Computed values

Formula; Symmetry; System; measured; Functional; Remark; Calculated smallest direct gap [eV]
Be1 Hg2 Mg1 S4; P3m1, no. 156; -; -; PBEsol; -; 0.204
Pt1 S4 Zr1; P2/m, no. 10; +3% axial strain in the [010] direction; -; PBE+D3(BJ); -; 0.829
Mo1 S1 Se1; -; 2D sheet; -; HSEsol; -; 2.100
In3AlSb3As; R3m; -; -; LDA; doubtful: the gap is so narrow that the bands may be crossed or inverted; 0.056
K6 O7 Si2; P21/c, no. 14; -; -; GLLB-SC; -; 7.923
plumbous bromide (PbBr2); P42/mnm, no. 136; biaxial ε∥ = -0.5%, (001) plane; unstrained PbBr2 (Pnma): band gap 4.1 eV (8 K, two-photon excitation spectroscopy); HSE06@PBE; -; 3.324
Al1 Ga1 O3; R3m, no. 160; biaxial ε∥ = +2%, (0001) plane; Al1 Ga1 O3 (alloy, R-3c): band gap 6.45 eV (film, XPS energy-loss onset); B3LYP; -; 4.476
BST 50/50 (BaSrTi2O6); P4/mmm, no. 123; biaxial ε∥ = -1.5%, (110) plane; BaSrTi2O6 (alloy, Pm-3m): smallest direct gap 3.96 eV (film, optical transmittance); r2SCAN; -; 2.401
Cd1 O7 Zn6; Imm2, no. 44; -; -; LDA; -; 0.332
Br2 La1 P2 Ta1; R-3m, no. 166; lattice parameters set to LaTaP2Cl2 values; -; r2SCAN; doubtful: the gap is so narrow that the bands may be crossed or inverted; 0.096
wurtzite indium monoarsenide; P63mc, no. 186; -; InAs (wurtzite, P63mc): band gap 0.44 eV (nanostructure, 300 K, polarized photocurrent spectroscopy); HSE06; -; 0.183
ScSbSe2Te; R3m; -; -; PBE0; -; 1.263
titanium(IV) oxide (TiO2); P6422, no. 181; under biaxial strain of -3% in the (0001) plane, other dimensions fixed; unstrained TiO2 (anatase, I41/amd): smallest direct gap 3.5 eV; PBE; -; 3.838
sodium lanthanum titanate (NaLaTi2O6); I-42m, no. 121; -0.75% axial strain in the [001] direction; -; PBEsol; -; 2.073
Li2O; Fm-3m; at 8 GPa; -; GW (G₀W₀@LDA); -; 9.026
ordered AlP0.5As0.5; R3m, no. 160; lattice parameters set to Ga2PAs values; -; PBEsol; -; 2.129
Al4As3Sb; R3m; -; -; r2SCAN; -; 1.202
O6 Pb2 Sb1 Sc1; P4/mmm, no. 123; biaxial ε∥ = +2.4%, (100) plane; -; HSE06; -; 3.256
In1 N3 Sc2; Immm, no. 71; +4.5% shear deformation between [100] and [010]; -; PBEsol; -; 1.540
InSc2AlN4; P2/m; -; -; PBE; -; 1.500
Cd1 In4 Mg1 S8; F-43m, no. 216; -; -; HSE06@PBE; -; 2.474
ordered Cd0.5Zn0.5S; Cm, no. 8; -; -; HSE06@PBE; -; 2.527
orthorhombic germanium(II) sulfide; Pnma, no. 62; uniaxial strain ∥ [010]: +2%, transverse dimensions constant; unstrained GeS (Pnma): smallest direct gap 1.59 eV (single crystal, 295 K, photoreflectance); LDA; -; 1.275
LiCl; F-43m; -; LiCl (Fm-3m): band gap 9.4 eV; GW (G₀W₀@PBEsol); -; 8.664